At the r2SCAN level, lithium titanyl phosphate [Aem2, #39] shows a mean atomic volume of 11 Å3/atom. Experimentally, LiTiO(PO4) (Pnma) has a volume of 10.67 Å³/atom (diffraction).
According to r2SCAN, Sr₂ZnO₂Cl₂ [I4/mmm, #139] has a mean atomic volume of 18 Å3/atom.
According to r2SCAN, NiGeTe [P2₁/c, #14] has a mean atomic volume of 19 Å3/atom.
At the rev-vdW-DF2 level, lithium chlorate [R3̄, #148] shows a mean atomic volume of 12 Å3/atom.
According to r²SCAN+rVV10, thallium metaborate [Cmc2₁, #36] has a mean atomic volume of 15 Å3/atom. In experiments on TlBO2 (P41), the volume is 15.91 Å³/atom (diffraction).
According to r²SCAN+D4, FeOCl-type titanium nitride iodide has a mean atomic volume of 21 Å3/atom. Experimentally, it has a volume of 20.68 Å³/atom (diffraction).
At the r2SCAN level, LiRuGe [Cmcm, #63] shows a mean atomic volume of 14 Å3/atom.
At the rev-vdW-DF2 level, 1T-TiSeS [P3m1, #156] shows a mean atomic volume of 20 Å3/atom.